Simulation summary

[PET-OMat-S (machine-learned potential)] Pd3PtGeSi3 (Pm): mean atomic volume = 15.6 Å³ per atom
[r2SCAN] CdZn2Se3 (P63mc): mean atomic volume = 24.7 Å³ per atom
[WC] LiNbO3-type ZnGeO3 (R3c): mean atomic volume = 9.6 Å³ per atom
[PET-OMAD-S+D3(BJ) (machine-learned potential)] Bi2S3 (R-3m): mean atomic volume = 24.1 Å³ per atom; vs experimental value: Bi2S3 (Pnma): volume = 25.36 Å³/atom (diffraction)
[MACE-MPA-0 (machine-learned potential)] PdS (P42/mmc): mean atomic volume = 19.3 Å³ per atom; vs experimental value: PdS (P42/m): volume = 17.07 Å³/atom (diffraction)
[PET-OMat-S (machine-learned potential)] TiTaRuCo (P4mm): mean atomic volume = 14.7 Å³ per atom
[RPBE] sphalerite ZnTe: mean atomic volume = 30.5 Å³ per atom; vs experimental value: volume = 28.22 Å³/atom (diffraction)
[MACE-MPA-0+D3(BJ) (machine-learned potential)] Bi3SbTe6 (Pm): mean atomic volume = 33.3 Å³ per atom
[PBEsol+D3] zinc-blende GaSb (F-43m): mean atomic volume = 28.1 Å³ per atom
[SevenNet-0 (machine-learned potential)] Sn3HgSeTe3 (Amm2): mean atomic volume = 31.7 Å³ per atom
[revPBE] zinc-blende ZnO: mean atomic volume = 12.6 Å³ per atom; vs experimental value: ZnO (P63mc): volume = 11.90 Å³/atom (293 K, diffraction)
[PET-MAD-S 1.6 (machine-learned potential)] C40 NbSi2: mean atomic volume = 14.5 Å³ per atom; vs experimental value: volume = 14.60 Å³/atom (diffraction)
[PBEsol] NaTaO3 (R3c): mean atomic volume = 11.9 Å³ per atom; vs experimental value: NaTaO3 (Pnma): volume = 12.54 Å³/atom (diffraction)
[PET-MAD-S 1.6 (machine-learned potential)] Nb4TaC4N (Amm2): mean atomic volume = 11.5 Å³ per atom
[PBE+D3(BJ)] TaMo2SnS8 (P-6m2): mean atomic volume = 18.7 Å³ per atom
[MACE-MPA-0 (machine-learned potential)] Fe3CoNi3 (Imm2): mean atomic volume = 11.4 Å³ per atom
[PET-OMat-S+D3(BJ) (machine-learned potential)] MgSiO3 (C2/m): mean atomic volume = 9.2 Å³ per atom; vs experimental value: MgSiO3 (Pbca): volume = 10.40 Å³/atom (diffraction)
[r2SCAN] Al5PAs3Sb (R3m): mean atomic volume = 23.6 Å³ per atom
[PET-OMat-S (machine-learned potential)] VRuSi (F-43m): mean atomic volume = 15.5 Å³ per atom
[MACE-MPA-0 (machine-learned potential)] GaNbSi2 (P21): mean atomic volume = 15.1 Å³ per atom
[PET-MAD-S 1.6 (machine-learned potential)] NbH (I4/mmm): mean atomic volume = 10.1 Å³ per atom
[PBEsol] AuBeSb (P63mc): mean atomic volume = 19.6 Å³ per atom
[SevenNet-l3i5 (machine-learned potential)] MoP (P-6m2): mean atomic volume = 14.6 Å³ per atom; vs experimental value: volume = 14.35 Å³/atom (diffraction)
[r2SCAN] Cs12O2Br5Cl3 (R32): mean atomic volume = 41.8 Å³ per atom